crystal  symmetry  system  experiment  theory  remark  result
C16H12N2O8PtS4  P-1  at 4 GPa  C16H12N2O8PtS4 (P-1) at ambient pressure: volume = 11.49 Å³/atom (173 K, diffraction)  r2SCAN+D3(BJ)  -  mean atomic volume 10 Å³ per atom
TiTaSe4  C2/m  -  -  r2SCAN+rVV10  -  mean atomic volume 22 Å³ per atom
FeCoSn  P3m1  -  -  PET-OMat-S (machine-learned potential)  without LO-TO splitting  highest phonon wavenumber at q = 0 (without LO–TO splitting) 246 cm⁻¹
In3As2Sb  Immm  +3% biaxial strain in the (001) plane, other dimensions held  -  r2SCAN+SOC  -  calculated bandgap energy 0.0 eV
ScInSe3  P2/m  -  -  SevenNet-0+D3(BJ) (machine-learned potential)  -  lowest zone-center optical phonon frequency (negative if imaginary) -63.81 cm⁻¹
CaRh3Ga2  P6/mmm  -  -  DFT-r2SCAN  -  density of electronic states g(E) within roughly 0.2 eV on either side of the Fermi level 0.483 states/eV per atom
Ti2FePdSb2  I-42d  at 10 GPa  -  DFT-PBEsol  -  mean atomic volume 17 Å³ per atom
Pd5PbP  P4/mmm  -  -  DFT-r2SCAN  -  reflectance (589 nm) 61.68 %; n(589 nm) 2.847; extinction coefficient at 589 nm 3.862; extinction coefficient at 193 nm 1.684
CsRb3S2  P-4m2  -  -  SevenNet-0 (machine-learned potential)  -  ΔH_f -1.0 eV atom⁻¹
CaTlInPbBr6  R3  -  -  DFT-r2SCAN  -  ΔH_f -1.5 eV atom⁻¹
Sn3GeC10  R3m  -  -  DFT-PBEsol  -  calculated bandgap energy 0.0 eV
36H-SiC  P3m1  +1% biaxial strain in the (0001) plane  unstrained SiC (4H, P63mc): band gap = 3.26 eV (below 5 K)  HISS  -  calculated bandgap energy 3.2 eV
FeRh2Pt3  Cm  on the lattice of FeCo2Pt3  -  DFT-r2SCAN  doubtful  density of electronic states g(E) within roughly 0.2 eV on either side of the Fermi level 1.114 states/eV per atom; electron spin polarization in an energy window around E_F -4.49 %; largest local magnetic moment (spin contribution) 3.055 μB
Co3Pt4Cu5  P3m1  -  -  SevenNet-0 (machine-learned potential)  -  ΔH_f 0.1 eV atom⁻¹
Ag2SnSiTe4  P1  +1.5% uniaxial strain along [010]  -  DFT-PBEsol  -  mean atomic volume 30 Å³ per atom
BaPdF5  Immm  -  -  DFT-PBEsol  -  mean atomic volume 18 Å³ per atom